| Compound | Space group | System | Theory | Debye temperature Θ_D from the average sound velocity [K] | lab value |
|---|---|---|---|---|---|
| Ti5Pt | C2/m | - | GGA-PBEsol | 359.2 | - |
| SnGeSi3 | C2/m | - | GFN1-xTB (tight binding) | 344.9 | - |
| Mg2SnCdSe4 | C2/m | - | GGA-PBEsol | 289.4 | - |
| KHBr2 | I4/mcm | - | optB88-vdW | 186.1 | - |
| CuNCO | Cm | - | rVV10 | 188.4 | - |
| BaRa2Ga3Si3H3 | R3 | - | GGA-PBEsol | 309.0 | - |
| CuAl3P2Se2 | P-4m2 | - | GGA-PBEsol | 378.3 | - |
| Na3NpO4 | Fmmm | - | GGA-PBEsol | 391.6 | - |
| FrAg2CuTe2 | C2/m | cell parameters taken from FrAg2CuSe2 | GAM | 121.9 | - |
| RbIn3I4 | Cmmm | - | HSE | 105.2 | - |
| MgMoMn2B4 | Pmmm | - | r²SCAN | 766.7 | - |
| IrGe | P63/mmc | - | PET-OMAD-S (machine-learned potential) | 268.0 | IrGe (orthorhombic MnP-type, Pnma): Debye temperature 158 K (ceramic, calorimetric, low-temperature specific heat fit below 6 K) |
| WAu3 | Pmmn | - | r²SCAN | 210.3 | - |
| PdNi2Sn | P4/mmm | - | GGA-PBEsol | 383.1 | - |
| VNiGe | P-6m2 | - | SevenNet-l3i5 (machine-learned potential) | 374.3 | - |
| YGaCO | R-3m | - | r²SCAN | 583.4 | - |
| La4AlSbSe2 | P2/m | - | r²SCAN | 238.4 | - |
| Cu2SiTe3 | Imm2 | - | r²SCAN | 246.8 | - |
| SrCuO2 | Cmmm | - | GGA-PBEsol | 396.2 | - |
| TiNi3 | Pmmn | - | HSE | 469.3 | - |